DFT results

[DFT-PBEsol] hexagonal Hf4AlN3 in P6_3/mmc, +1.5% biaxial (0001) strain at constant perpendicular cell length: calculated band gap = 0.0 eV
[DFT-PBEsol] anatase HfO2 in I41/amd: shear modulus (Hill average) = 49.29 GPa, Young's modulus (Hill average) = 136.5 GPa, elastic constant C11 = 380.2 GPa, elastic constant C12 = 107.2 GPa, elastic constant C13 = 148.7 GPa; vs experiment: HfO2 (P21/c): shear modulus 109.2 GPa (powder, sonic resonance at room temperature); HfO2 (phase not stated): Young's modulus 220 GPa
[MACE-MPA-0 (machine-learned potential)] tetragonal Rb3NbO8 in I-42m: volume = 18 Å³/atom
[DFT-PBE] rhombohedral Sc2CN in R-3m: volume = 12 Å³/atom
[DFT (LDA)] trigonal Al2NP in P3m1, +1% isotropic strain within the (0001) plane: volume = 15 Å³/atom
[DFT-r2SCAN] trigonal PbVGe2 in P3m1 (remark: doubtful: it includes the strain energy of another functional's geometry): energy of formation = 0.2 eV/atom
[DFT-r2SCAN] calcite-type GaBO3 in R-3c: mean electron mass = 0.56 m_e
[HSE06@PBE] cubic RbCl in Pm-3m, +1% biaxial (110) strain at constant perpendicular cell length: calculated smallest direct gap = 6.424 eV; vs experiment: unstrained RbCl (NaCl type, Fm-3m): band gap 8.2 eV
[PET-OMAD-S (machine-learned potential)] wurtzite HgSe, in the unit cell of CdSe: bulk modulus = 56 GPa; vs experiment: unstrained HgSe (zincblende, F-43m): bulk modulus 50 GPa
[DFT-r2SCAN] cubic Ta4GeC3 in P-43m: lowest optical phonon at the zone centre (negative if imaginary) = 97.71 cm⁻¹
[DFT-PBEsol] trigonal Hf4Al2CN in P-3m1, +1% isotropic strain within the (0001) plane: strain normal to the (0001) plane = -0.789 %
[HSE06@PBE] monoclinic YGaAlN3 in P2_1, [010] axis strained uniaxially by +0.8%: calculated smallest direct gap = 3.966 eV